Calculated properties

Formula & Space group & System & Theory & Remark & Result & experiment \\
\hline
zinc-blende CdTe & F-43m & +3.6% uniaxial strain along [001], other dimensions held & rSCAN & - & minimum optical phonon frequency ω$_{min}$ at the Γ point (imaginary modes negative) 127.3 cm⁻¹ & - \\
face-centered cubic Sb & - & - & PET-OMat-S (machine-learned potential) & - & volume 27.4 A^3/atom & volume = 24.49 Å³/atom (diffraction) \\
Rb2Mn3HfF12 & R-3m & - & DFT-r2SCAN & - & magnetization M 0.28 Bohr magnetons per atom & - \\
trirutile Ta$_{2}$VO$_{6}$ & - & - & PBE+U & - & magnetization M 0.00 Bohr magnetons per atom & - \\
ScPb$_{2}$TaO$_{6}$ & Amm2 & ε$_{biax}$ = +2% in the (001) plane & DFT-PBE & - & minimum optical phonon frequency ω$_{min}$ at the Γ point (imaginary modes negative) 34.40 cm⁻¹ & - \\
MgSnS$_{3}$ & P1 & - & MACE-MPA-0 (machine-learned potential) & - & minimum optical phonon frequency ω$_{min}$ at the Γ point (imaginary modes negative) 53.12 cm⁻¹ & - \\
AuCu$_{9}$In$_{2}$ & P3m1 & - & SevenNet-l3i5 (machine-learned potential) & - & bulk modulus B$_{0}$ 107 GPa & - \\
Hf$_{3}$Nb$_{2}$N$_{5}$ & R$\bar{3}$m & at a pressure of 12 GPa & DFT-r2SCAN & - & a-axis lattice constant 3.119 Å; cell length c 38.38 Å; D$_{calc}$ 12.19 g/cm^3; average nearest-neighbor distance ⟨d$_{NN}$⟩ 2.203 Å; minimum first-shell distance around N 2.186 Å; maximum first-shell bond length around nitrogen 2.227 Å & - \\
HfSi$_{2}$O$_{6}$ & C2 & ε$_{biax}$ = +1.6% in the (001) plane & DFT-PBE & - & maximum first-shell bond length around silicon 1.640 Å; strain perpendicular to the (001) plane -0.765 % & - \\
TaO$_{2}$ & - & two-dimensional crystal & r²SCAN+SOC & - & electron work function 6.92 eV & - \\
Ba$_{2}$ZrTiO$_{6}$ & Fm$\bar{3}$m & ε$_{biax}$ = +1% in the (001) plane & SCAN & - & strain energy 2.821 meV atom⁻¹; mean biaxial stress (tension positive) 3.366 GPa & - \\
trigonal SSeTe2Zr2 & #156 & - & PBE+D3(BJ) & - & heat of formation -1.06 eV/atom & - \\
L12 ZnPt$_{3}$ & Pm$\bar{3}$m & - & SCAN & - & density of states N(E) averaged over approximately E$_{F}$ ± 0.4 eV 0.667 states/eV per atom & - \\
rock-salt InN & Fm-3m & - & DFT (LDA) & - & computed band-gap energy 0.25 eV & InN (phase not stated): band gap = 0.7 eV (typical value) \\
monoclinic ZnTiTe4 & P2/m, monoclinic & - & rVV10 & - & heat of formation -0.31 eV/atom & - \\
Sr2MgB2O6 & C2/m & +1.5% biaxial strain in the (010) plane & DFT-PBE & - & m$_{e}$* 0.46 m_0 & - \\
ordered Sc$_{0.8}$In$_{0.2}$N & R$\bar{3}$m & - & DFT-PBEsol & - & m$_{e}$* 0.36 m_0 & - \\
2H-Si$_{0.5}$Ge$_{0.5}$ & - & - & PET-MAD-S 1.6 (machine-learned potential) & - & bulk modulus B$_{0}$ 80 GPa & - \\
MoReSe$_{4}$ & P$\bar{6}$m2 & at a pressure of 3 GPa & PBE+D3(BJ) & - & a-axis lattice constant 3.214 Å; cell length c 12.35 Å; D$_{calc}$ 8.991 g/cm^3; average nearest-neighbor distance ⟨d$_{NN}$⟩ 2.515 Å; minimum first-shell distance around Re 2.519 Å; maximum first-shell bond length around rhenium 2.519 Å & - \\
Ba2YNbO6 & Fm-3m & +0.75% biaxial strain in the (110) plane & SevenNet-0 (machine-learned potential) & - & strain energy 1.291 meV atom⁻¹; mean biaxial stress (tension positive) 1.731 GPa & - \\
Mg5Zn3S4Se4 & Cm & - & DFT-r2SCAN & - & volume 23.1 A^3/atom & - \\
Sc3Co2Ge3 & Cmcm & +2% biaxial strain in the (001) plane & LAK & - & density of states N(E) averaged over approximately E$_{F}$ ± 0.4 eV 0.596 states/eV per atom & - \\
ordered AlP$_{0.5}$As$_{0.5}$ & R3m & - & PET-OMAD-S (machine-learned potential) & - & bulk modulus B$_{0}$ 76 GPa & - \\
ordered Mg$_{0.5}$Zn$_{0.5}$F$_{2}$ & Cmmm & - & DFT-PBE & - & bulk modulus B$_{0}$ 96 GPa & - \\
WSSe & P$\bar{6}$m2 & - & rSCAN & doubtful: it includes the strain energy of another functional's geometry & heat of formation -0.76 eV/atom & - \\
Lu$_{2}$VCrO$_{6}$ & P4/mmm & - & DFT-PBEsol & - & density of states N(E) averaged over approximately E$_{F}$ ± 0.2 eV 0.347 states/eV per atom; electron spin polarization in an energy window around E$_{F}$ 29.60 %; maximum local spin moment 2.413 μ_B & - \\
CoPtPdNi & Pmmm & - & EAM (force field) & - & minimum optical phonon frequency ω$_{min}$ at the Γ point (imaginary modes negative) 121.0 cm⁻¹ & - \\
TaWS$_{4}$ & P$\bar{6}$m2 & +0.8% uniaxial strain parallel to [11$\bar{2}$0] & PBE+D3(BJ) & - & density of states N(E) averaged over approximately E$_{F}$ ± 0.2 eV 0.388 states/eV per atom; strain energy 0.677 meV atom⁻¹; uniaxial normal stress (compression negative) 1.638 GPa & - \\
Bi$_{2}$S$_{3}$ & R$\bar{3}$m & - & PBE+D3(BJ) & - & minimum optical phonon frequency ω$_{min}$ at the Γ point (imaginary modes negative) 44.07 cm⁻¹ & - \\
EuHo$_{2}$O$_{4}$ & Pnma & - & PBE+U & - & volume 14.7 A^3/atom & - \\
TiAuAg2 & P4/mmm & - & PET-OMat-S (machine-learned potential) & - & C11 112.5 GPa; C12 114.3 GPa; C13 96.11 GPa; C33 131.5 GPa; C44 58.43 GPa & - \\
α-GeTe & - & at a pressure of 4.5 GPa & DFT-r2SCAN & - & volumetric strain -9.851 % & - \\